DFT results

Formula; Symmetry; Method; Volume [Å³/atom]; measured
Hg2Zn3Se3STe; Pm; PET-OMAD-S (machine-learned potential); 25.3; -
Ge3S2I2; C2/m; r2SCAN+rVV10; 27.7; -
CsGaC2O6; P-1; MACE-MPA-0 (machine-learned potential); 14.2; -
In3S4; Fd-3m; r²SCAN; 24.1; volume = 22.02 Å³/atom (diffraction)
SnGeBi2Se5; Cm; r²SCAN; 29.4; -
CaMg5ZnCu; Imm2; GGA-PBEsol; 21.8; -
brookite TiO2; Pbca; GGA-PBEsol; 10.6; volume = 10.72 Å³/atom (diffraction)
Fe2GeO5; Cmcm; MACE-MPA-0 (machine-learned potential); 11.6; -
Zn2Sn2GeO8; C2/m; MACE-MPA-0 (machine-learned potential); 13.6; -
Ta2WMo6; C2/m; PET-OMAD-S (machine-learned potential); 15.8; -
Sc2TaNbO8; Immm; MACE-MPA-0 (machine-learned potential); 12.2; -
AgBSe2; I-42d; PET-MAD-S 1.6+D3(BJ) (machine-learned potential); 18.8; -